Calculated properties

Within r2SCAN, monoclinic Cu3 Ti2 (C2/m, No. 12) is found to have a ρ<sub>calc</sub> of 6.970 g/cm^3, an average nearest-neighbor distance of 2.576 angstrom, a cell length a of 8.856 angstrom, a lattice parameter b of 2.952 angstrom, a lattice parameter c of 6.479 angstrom and a conventional unit cell angle β of 126.3 degrees.
Within r2SCAN, orthorhombic In2 S1 (Cmcm, No. 63) is found to have a ρ<sub>calc</sub> of 5.863 g/cm^3, an average nearest-neighbor distance of 2.761 angstrom, a cell length a of 3.948 angstrom, a lattice parameter b of 12.63 angstrom, a lattice parameter c of 5.948 angstrom and an avg. NN distance at the S site (6 neighbors) of 2.844 angstrom. In experiments on In2 S1 (phase not stated), the density is 5.87 g/cm³.
Within r2SCAN, tetragonal Ag1 Cd1 Na1 O4 Pb1 (I-4, No. 82) is found to have a ρ<sub>calc</sub> of 6.364 g/cm^3, an average nearest-neighbor distance of 2.154 angstrom, a cell length a of 4.995 angstrom, a lattice parameter c of 10.76 angstrom, an Ag–neighbour distance averaged over the 4 closest atoms of 2.326 angstrom and a Na–neighbour distance averaged over the 4 closest atoms of 2.287 angstrom.
monoclinic Ag2 Au1 Pd5 (P2/m, No. 10) was studied in r2SCAN, where its ρ<sub>calc</sub> equals 12.45 g/cm^3, its average nearest-neighbor distance equals 2.801 angstrom, its cell length a equals 4.866 angstrom, its lattice parameter b equals 2.804 angstrom, its lattice parameter c equals 9.371 angstrom and its conventional unit cell angle β equals 99.71 degrees.
Nb3Ru (P4/mmm) was studied in r2SCAN, where its ρ<sub>calc</sub> equals 9.361 g/cm^3, its average nearest-neighbor distance equals 2.787 angstrom, its cell length a equals 3.221 angstrom, its lattice parameter c equals 6.495 angstrom and its mean radius of the first coordination shell around the niobium site equals 2.946 angstrom.
Within r2SCAN, monoclinic O8 Si3 Ti1 (C2/m, No. 12) is found to have a ρ<sub>calc</sub> of 4.269 g/cm^3, an average nearest-neighbor distance of 1.786 angstrom, a cell length a of 8.535 angstrom, a lattice parameter b of 5.524 angstrom, a lattice parameter c of 4.293 angstrom and a conventional unit cell angle β of 90.89 degrees.
Within r2SCAN, trigonal Ge7 Pb4 Sn1 (P3m1, No. 156) is found to have a ρ<sub>calc</sub> of 6.775 g/cm^3, an average nearest-neighbor distance of 2.624 angstrom, a cell length a of 4.341 angstrom, a lattice parameter c of 21.87 angstrom and an avg. NN distance at the Pb site (4 neighbors) of 2.746 angstrom.
tetragonal Al3 Ir1 Rh2 (P4/mmm, No. 123) was studied in r2SCAN, where its ρ<sub>calc</sub> equals 9.991 g/cm^3, its average nearest-neighbor distance equals 2.579 angstrom, its cell length a equals 2.981 angstrom, its lattice parameter c equals 8.956 angstrom and its avg. NN distance at the Ir site (8 neighbors) equals 2.595 angstrom.
cubic Ag1 N1 Ni3 (Pm-3m, No. 221) (+1.5% (001) biaxial strain) was studied in r2SCAN, where its ρ<sub>calc</sub> equals 8.926 g/cm^3, its average nearest-neighbor distance equals 2.055 angstrom, its shortest Ag nearest-neighbour distance equals 2.684 angstrom, its longest Ag–X distance (X = first-shell neighbor) equals 2.721 angstrom and its strain along the (001) plane normal equals -1.306 %.
monoclinic As1 Ge2 Mg2 P3 (C2, No. 5) was studied in r2SCAN, where its ρ<sub>calc</sub> equals 3.320 g/cm^3, its average nearest-neighbor distance equals 2.394 angstrom, its cell length a equals 12.17 angstrom, its lattice parameter b equals 5.786 angstrom, its lattice parameter c equals 5.826 angstrom and its conventional unit cell angle β equals 118.1 degrees.
Within r2SCAN, TiWO5 (Amm2) is found to have a ρ<sub>calc</sub> of 5.729 g/cm^3, an average nearest-neighbor distance of 1.875 angstrom, a cell length a of 3.753 angstrom, a lattice parameter b of 3.787 angstrom, a lattice parameter c of 12.71 angstrom and an avg. NN distance at the Ti site (6 neighbors) of 1.997 angstrom.
Zr2Co (I4/mcm) was studied in r2SCAN, where its ρ<sub>calc</sub> equals 7.267 g/cm^3, its average nearest-neighbor distance equals 2.708 angstrom, its cell length a equals 6.296 angstrom, its lattice parameter c equals 5.566 angstrom and its avg. NN distance at the Zr site (15 neighbors) equals 3.165 angstrom. Experimentally, Zr2Co (I4/mcm) has a = 6.36, c = 5.514 Å (303 K, powder XRD).